Calculated properties

elpasolite Cs2KScCl6 (space group No. 225); HSE06; calculated energy gap: 5.7 eV
PmMg9Cd6Bi11 (space group No. 1); r2SCAN (remark: 4f levels left out); calculated energy gap: 0.1 eV
CrTiV3N5 (space group No. 44); PBE; calculated energy gap: 0.0 eV
NaLiTe (space group No. 186); r²SCAN+rVV10; calculated energy gap: 2.9 eV
NaAuI2 (space group No. 111); HSE06; calculated energy gap: 2.1 eV
In2ZrBr6 (space group No. 128); HSE06; calculated energy gap: 3.0 eV
TlF3 (space group No. 62); HSE06; calculated energy gap: 3.3 eV
Sr2CdTeO6 (space group P21/c); DD-r²SCANH with spin-orbit coupling; calculated energy gap: 4.8 eV; vs lab value: band gap 3.8 eV (powder, diffuse reflectance)
Hf5Sn2Te3Se9 (space group No. 8); r²SCAN+rVV10; calculated energy gap: 0.7 eV
T′-Sm2CuO4; r2SCAN (remark: 4f levels left out); calculated energy gap: 0.3 eV; vs lab value: optical gap 1.2 eV
ThCCl (space group No. 164); r²SCAN+rVV10; calculated energy gap: 0.2 eV
NbIBr3 (space group No. 71); HSE06; calculated energy gap: 1.8 eV
TlAgCd2Se4 (space group No. 82); HSE06; calculated energy gap: 0.6 eV
Kurrol's salt (NaPO3) (space group P21/c); r2SCAN; calculated energy gap: 5.9 eV
La2GeI2 (space group No. 164); HSE06; calculated energy gap: 0.6 eV
Cs2Te (space group No. 194); r²SCAN+rVV10; calculated energy gap: 2.3 eV; vs lab value: Cs2Te (Pnma): band gap 3.2 eV (p-type)